Calculated properties

| Compound | Symmetry | Case | experimental value | Theory | Result |
|---|---|---|---|---|---|
| LiBeP | P4/nmm, no. 129 | 600 K | - | r²SCAN | lattice contribution to the thermal conductivity 4.0 W/(m K); κ_lat without phonon-isotope scattering 4.0 W/(m K); κph with boundary scattering for 100 nm grains 3.6 W/(m K); phonon thermal diffusivity 1.3 mm²/s; heat capacity at constant volume (Cv) 3.00 MJ/(m³ K); heat-capacity-weighted phonon–phonon linewidth in per cent of frequency 5.9 |
| NiScGaO4 | Imma | at 300 K | - | r2SCAN+U | a-axis lattice thermal conductivity of a single 100 nm grain 11 W/(m K); single-grain lattice thermal conductivity κl (b axis, 100 nm grain) 14 W/(m K); lattice thermal conductivity along the c axis within a single 100 nm grain 10 W/(m K) |
| ZrIrBi | F-43m, no. 216 | - | - | r²SCAN | static dielectric constant 24.6 |
| ZnSeO3 | Pbca | at 300 K | - | r²SCAN | a-axis lattice thermal conductivity of a single 100 nm grain 2.4 W/(m K); single-grain lattice thermal conductivity κl (b axis, 100 nm grain) 2.0 W/(m K); lattice thermal conductivity along the c axis within a single 100 nm grain 1.2 W/(m K) |
| CaPd(CO3)2 | R-3 | - | - | r²SCAN | rms displacement of Ca along c at 298 K 0.088 Å; rms thermal displacement of Ca atoms normal to the c axis at 298 K 0.089 Å; rms displacement of Pd along c at 298 K 0.086 Å; rms thermal displacement of Pd atoms normal to the c axis at 298 K 0.075 Å; rms displacement of C along c at 298 K 0.092 Å; rms thermal displacement of C atoms normal to the c axis at 298 K 0.082 Å |
| Sc3AlO6 | R-3, no. 148 | n-type carriers | - | HSE06 + SOC | Seebeck coefficient α for a doping density of 1e+18/cm³ at 600 K -771 μV K⁻¹; Seebeck coefficient α for a doping density of 1e+19/cm³ at 600 K -573 μV K⁻¹; Seebeck coefficient α for a doping density of 1e+20/cm³ at 600 K -377 μV K⁻¹; Seebeck coefficient α for a doping density of 1e+21/cm³ at 600 K -196 μV K⁻¹ |
| LiScS2 | R-3m, no. 166 | 300 K | - | r²SCAN | a-axis lattice thermal conductivity of a single 100 nm grain 5.7 W/(m K); single-grain lattice thermal conductivity κl (b axis, 100 nm grain) 5.7 W/(m K); lattice thermal conductivity along the c axis within a single 100 nm grain 1.8 W/(m K) |
| Bi2Ge3Te6 | R-3m | - | Bi2Ge3Te6 (R3m): volume 28.37 Å³/atom (diffraction) | r2SCAN+rVV10 | mean atomic volume 30.2 Å³ per atom |
| Ag2PdO2 | Immm | at 300 K | - | r²SCAN | median mean free path of heat carriers 6.6 nm; median speed of heat-carrying phonons 3.1 km/s; median relaxation time τ of the heat carriers 1.9 ps |
| NbS3-I | P-1 | at 300 K | - | r2SCAN+rVV10 | median mean free path of heat carriers 54 nm; median speed of heat-carrying phonons 2.9 km/s; median relaxation time τ of the heat carriers 17 ps |
| AgHgAsS3 | Cc | - | volume 21.86 Å³/atom (diffraction) | r²SCAN | mean atomic volume 22.7 Å³ per atom |
| Mg(VO)2(PO4)2 | C2/m | - | - | r2SCAN+U | 1D u_rms(Mg) at 0 K 0.052 Å; 1D u_rms(V) at 0 K 0.038 Å; 1D u_rms(P) at 0 K 0.038 Å; 1D u_rms(O) at 0 K 0.057 Å |